Compound	Symmetry	Case	Theory	Remark	Calculated direct band gap [eV]	experiment
ordered In0.5Ga0.5S	Pmn21, orthorhombic	-	HSE06@PBE	-	2.517	-
ordered ZnS0.5Se0.5	Cm, monoclinic	(010) surface, 5.8 Å film	PBE0@PBE	-	4.302	-
scandium orthoaluminate	R3c, rhombohedral	(11-20) surface, 7.6 Å film	PBE	-	3.731	-
ordered Sn0.5Ge0.5S0.5Se0.5	Pmc21, orthorhombic	two-dimensional (2D) nanosheet, 2 layers	GLLB-SC	-	1.890	-
CaFCl	P63/mmc	(11-20) surface, 9.8 Å film	PBE	-	4.951	-
GaAl2Sb3	Imm2, orthorhombic	-	HSE06@PBE	-	1.532	-
HfSn2Se6	C2/m, monoclinic	two-dimensional (2D) nanosheet, 1 layer	optB88-vdW	-	0.865	-
α-cristobalite silicon(IV) oxide	P41212, tetragonal	(100) surface, 10.2 Å film	PBE0@PBE	-	4.923	bulk SiO2 (P42/mnm): optical gap 8.75 eV (single crystal, 290 K, optical absorption threshold)
zinc-blende gallium mononitride	F-43m, cubic	(110) surface, 7.9 Å film	HSE06@PBE	-	2.837	bulk GaN (zincblende, F-43m): band gap 3.3 eV (direct)
silver hydrogen difluoride	R-3m, rhombohedral	(11-20) surface, 9.3 Å film	r2SCAN	-	2.181	-
gallium sesquiselenide	-	(010) surface slab, about 12 Å thick, with S for the outermost Se	HSE06@PBE	-	2.277	-
β-tritin tetranitride	-	(0001) surface, 8.6 Å film	PBEsol	doubtful: the gap is so narrow that the bands may be crossed or inverted	0.069	bulk Sn3N4 (γ, spinel, Fd-3m): band gap 1.55 eV